First-principles data

compound & space group & system & expt. & functional & remark & result \\
\hline
paraelectric antimony sulfoiodide & - & Si-for-Sb substitution, 1 in 8 & - & r²SCAN+D3(BJ) & - & total magnetic moment per cell 0.998 Bohr magnetons; largest on-site spin moment 0.267 Bohr magnetons \\
InGaAsSb & Pmm2 & - & - & PW91 & - & theoretical band gap E$_g$ 0.00 eV \\
ScIn$_4$AlN$_6$ & Cm & neutral interstitial Cu atom, 36-atom cell & - & PBE & - & maximum host-atom displacement 0.683 angstrom \\
MgO (magnesium oxide) & Pm$\bar{3}$n & - & MgO (Fm-3m): band gap 7.8 eV & HSE06@PBE & - & theoretical E$_g$^dir 4.447 eV \\
Ge2TeSSe2 & - & neutral Te antisite on the S site (TeS) in a sheet, periodic cell with 36 atoms & - & PBE & - & density of electronic states g(E) within roughly 0.4 eV on either side of the Fermi level 0.414 states/eV per atom \\
MgS$_2$ (11$\bar{2}$0) & R$\bar{3}$m & 5.9 Å film & - & vdW-DF-cx & - & IP 4.72 eV \\
ZrTiBr2 & P3m1 & sheet, 3 layers & - & LDA & - & work function φ 4.32 eV \\
Na$_2$ReBr$_6$ (sodium hexabromorhenate) & - & two-dimensional crystal & - & PBEsol & - & magnetic moment 0.33 μ_B/atom \\
Cd$_2$Zn$_2$S$_3$Te & P3m1 & - & - & Stillinger-Weber (force field) & - & B$_0$ 82 GPa \\
hexagonal sodium bismuthide & P6$_3$/mmc & - & formation enthalpy -45.5 kcal/mol (hexagonal, 298 K) & WC & doubtful: it includes the strain energy of another functional's geometry & formation enthalpy -0.40 eV/atom \\
Nb$_2$S$_2$SeTe & P3m1 & - & - & PBE+rVV10L & doubtful & density of electronic states g(E) within roughly 0.4 eV on either side of the Fermi level 0.799 states/eV per atom \\
MgZnSiGeO$_6$ & R3 & - & - & AM05 & - & conduction-band effective mass 0.33 m₀ \\
TiTaNbC$_3$ & P2/m & neutral antisite Nb on the Ta sublattice, 24-atom cell, from the pure elements & - & MACE-MPA-0 (machine-learned potential) & - & E$_f$ 0.30 eV \\
rutile-type iridium oxide (001) & - & 4.7 Å film & - & PBEsol & - & average nearest-neighbor distance 1.905 angstrom; slab thickness between the outermost nuclei 3.098 angstrom; shortest nearest-neighbor distance 1.880 angstrom \\
Ge4Si3C & Cm & (010) surface, 5.6 Å film & - & PBEsol & - & average nearest-neighbor distance 2.152 angstrom; slab thickness between the outermost nuclei 4.606 angstrom; shortest nearest-neighbor distance 1.797 angstrom \\
Ti3Cr2N5 & C2/m & (100) surface, 8.5 Å film & - & PBEsol & - & density of electronic states g(E) within roughly 0.2 eV on either side of the Fermi level 0.422 states/eV per atom; spin polarisation near the Fermi level -8.38 %; largest on-site spin moment 1.663 Bohr magnetons \\
In$_6$Ga$_6$AsP$_2$Sb$_9$ & P1 & - & - & PET-MAD-S 1.6+D3(BJ) (machine-learned potential) & - & average volume per atom 29.2 Å³ per atom \\
Ba$_3$SrMn$_4$O$_{12}$ & P$\bar{3}$m1 & - & - & PBE & not the ground state & magnetic moment 0.60 μ_B/atom \\
LaYO$_3$ (lanthanum yttrium oxide) & P$\bar{3}$m1 & Ba-for-La substitution, 1 in 6 & - & vdW-DF-cx & - & total magnetic moment per cell 1 Bohr magnetons; largest on-site spin moment 0.154 Bohr magnetons \\
InGa$_2$Al$_2$Sb$_5$ & R3m & - & - & PET-OMat-S+D3(BJ) (machine-learned potential) & - & B$_0$ 50 GPa \\
WMn$_2$Sn & Fm$\bar{3}$m & - & - & r2SCAN & - & theoretical band gap E$_g$ 0.00 eV \\
VWSi$_4$ (110) & C2/m & 11.9 Å film & - & PBE & - & density of electronic states g(E) within roughly 0.2 eV on either side of the Fermi level 0.520 states/eV per atom \\
SnGe$_2$SeTe$_2$ (11$\bar{2}$0) & P3m1 & 4.2 Å film & - & PBE & - & E$_{vac}$ − E$_{CBM}$ 3.94 eV \\
MoNbN2 & P-6m2 & neutral Nb-on-Mo antisite, 36-atom cell & - & PBE & - & density of electronic states g(E) within roughly 0.4 eV on either side of the Fermi level 0.426 states/eV per atom \\